First-principles data

formula, space group, case, method, remark, result, experimental value
hexagonal SnAl2CdO6, P-6m2, -, DFT-r2SCAN, -, density 5.133 g/cm³; mean distance to the nearest neighbour 1.990 Å; lattice constant a 3.367 Å; lattice constant c 12.55 Å; mean distance from the Al site to its 6 nearest neighbours 2.136 Å, -
orthorhombic AlGaInP3, Imm2, -, DFT-PBE, -, density 3.730 g/cm³; mean distance to the nearest neighbour 2.422 Å; lattice constant a 3.990 Å; lattice constant b 3.996 Å; lattice constant c 17.00 Å; shortest distance from Ga to another atom 2.401 Å, -
beta-MnO2, P42/mnm, -, PBE+D3(BJ), not the ground state, density 5.111 g/cm³; mean distance to the nearest neighbour 1.886 Å; lattice constant a 4.434 Å; lattice constant c 2.873 Å; shortest distance from Mn to another atom 1.886 Å, "density 5.118 g/cm³ (pyrolusite (β), 298 K), a = 4.396, c = 2.871 Å (β, rutile type)"
inverse perovskite SnCa3O, -, -, DFT-PBEsol, -, density 3.877 g/cm³; mean distance to the nearest neighbour 2.588 Å; lattice constant a 4.780 Å; mean distance from the Ca site to its 2 nearest neighbours 2.390 Å, a = 4.83 Å (cubic antiperovskite)
tetragonal ordered KTa0.5Nb0.5O3, P4/mmm, -, DFT-PBEsol, -, density 5.864 g/cm³; mean distance to the nearest neighbour 2.159 Å; lattice constant a 5.640 Å; lattice constant c 3.988 Å; mean distance from the K site to its 4 nearest neighbours 2.820 Å, -
bcc molybdenum, -, -0.75% (001) biaxial strain, DFT-PBE, -, density 10.22 g/cm³; mean distance to the nearest neighbour 2.726 Å; shortest distance from Mo to its first shell of neighbours 2.726 Å; longest distance from Mo to its first shell of neighbours 2.726 Å; strain normal to the (001) plane 0.479 %, "unstrained Mo (bcc, Im-3m): density 10.2 g/cm³ (298 K)"
TaSbS5, I4mm, -, DFT-PBEsol, -, density 3.333 g/cm³; mean distance to the nearest neighbour 2.352 Å; lattice constant a 6.060 Å; lattice constant c 12.56 Å; mean distance from the S site to its 2 nearest neighbours 2.570 Å, -
tetragonal Ca2SO, P4/mmm, -, DFT-r2SCAN, -, density 2.796 g/cm³; mean distance to the nearest neighbour 2.669 Å; lattice constant a 3.775 Å; lattice constant c 5.344 Å; mean distance from the Ca site to its 6 nearest neighbours 2.670 Å, -
orthorhombic InAs (indium arsenide), Cmcm, -, DFT-PBEsol, -, density 6.785 g/cm³; mean distance to the nearest neighbour 2.699 Å; lattice constant a 5.666 Å; lattice constant b 5.667 Å; lattice constant c 17.35 Å; shortest distance from In to another atom 2.766 Å, "InAs (cubic, F-43m): density 5.667 g/cm³ (300 K)"
orthorhombic CuMgSSe, Pmm2, -, DFT-PBE, -, density 3.736 g/cm³; mean distance to the nearest neighbour 2.364 Å; lattice constant a 3.863 Å; lattice constant b 3.927 Å; lattice constant c 5.827 Å; mean distance from the Cu site to its 4 nearest neighbours 2.361 Å, -
rhombohedral TiWC, R3m, -, DFT-PBEsol, -, density 10.85 g/cm³; mean distance to the nearest neighbour 2.093 Å; lattice constant a 3.000 Å; lattice constant c 14.36 Å; mean distance from the Ti site to its 3 nearest neighbours 2.089 Å, -
hexagonal Y3KS3TeSe, P-6, -, DFT-PBEsol, -, density 2.866 g/cm³; mean distance to the nearest neighbour 2.651 Å; lattice constant a 9.750 Å; lattice constant c 4.282 Å; mean distance from the K site to its 3 nearest neighbours 2.867 Å, -
orthorhombic SnPbAu4P4, Amm2, -, DFT-PBE, -, density 9.551 g/cm³; mean distance to the nearest neighbour 2.415 Å; lattice constant a 11.37 Å; lattice constant b 3.277 Å; lattice constant c 11.55 Å; mean distance from the Sn site to its first shell of neighbours 2.865 Å, -
IrCo, R-3m, -, DFT-PBE, not the ground state, density 16.12 g/cm³; mean distance to the nearest neighbour 2.605 Å; lattice constant a 2.666 Å; lattice constant c 12.61 Å; mean distance from the Ir site to its 12 nearest neighbours 2.635 Å, -
WAs2, C2/m, -, DFT-r2SCAN, -, density 10.84 g/cm³; mean distance to the nearest neighbour 2.544 Å; lattice constant a 9.079 Å; lattice constant b 3.351 Å; lattice constant c 7.715 Å; β of the conventional cell 119.4 °, "a = 9.085, b = 3.318, c = 7.69 Å (powder, X-ray diffraction, on the paper's own axes)"
CdPbO2, P4/mmm, -, DFT-PBE, -, density 9.164 g/cm³; mean distance to the nearest neighbour 2.512 Å; lattice constant a 3.561 Å; lattice constant c 5.024 Å; mean distance from the Pb site to its 6 nearest neighbours 2.516 Å, -
trigonal LaGdO3, P3m1, -, DFT (LDA), -, density 7.871 g/cm³; mean distance to the nearest neighbour 2.316 Å; lattice constant a 3.787 Å; lattice constant c 5.845 Å; mean distance from the La site to its 4 nearest neighbours 2.362 Å, -
Th2Sb2SeO, P21/m, at 3 GPa, DFT-r2SCAN, -, density 8.962 g/cm³; mean distance to the nearest neighbour 2.604 Å; mean distance from the O site to its 5 nearest neighbours 2.681 Å, -
cubic Co21Mn2B6, Fm-3m, -, DFT-PBE, -, density 8.307 g/cm³; mean distance to the nearest neighbour 2.108 Å; lattice constant a 10.41 Å; mean distance from the Mn site to its 4 nearest neighbours 2.366 Å, -
trigonal ordered WTaS2.5Se1.5, P3m1, -, PBE+D3(BJ), -, density 8.217 g/cm³; mean distance to the nearest neighbour 2.479 Å; lattice constant a 3.275 Å; lattice constant c 24.52 Å; mean distance from the Ta site to its 6 nearest neighbours 2.462 Å, -
rhombohedral Cu4CdS5, R3m, -, DFT-PBEsol, -, density 4.806 g/cm³; mean distance to the nearest neighbour 2.250 Å; lattice constant a 3.667 Å; lattice constant c 46.91 Å; mean distance from the Cu site to its 4 nearest neighbours 2.239 Å, -
zinc-blende chromium antimonide, F-43m, -, DFT-PBEsol, -, density 5.273 g/cm³; mean distance to the nearest neighbour 2.610 Å; lattice constant a 6.027 Å; shortest distance from Cr to another atom 2.610 Å, CrSb (P63/mmc): density 7.11 g/cm³
cubic NiFeTa6, Pm-3, -, DFT-PBE, -, density 15.13 g/cm³; mean distance to the nearest neighbour 2.607 Å; lattice constant a 5.088 Å; mean distance from the Ta site to its 14 nearest neighbours 2.957 Å, -
tetragonal BaO (barium oxide), P4/nmm, -, rev-vdW-DF2, -, density 6.148 g/cm³; mean distance to the nearest neighbour 2.609 Å; lattice constant a 4.707 Å; lattice constant c 3.738 Å; mean distance from the Ba site to its 4 nearest neighbours 2.609 Å, "BaO (rock salt, Fm-3m): density 5.992 g/cm³ (298 K, X-ray density)"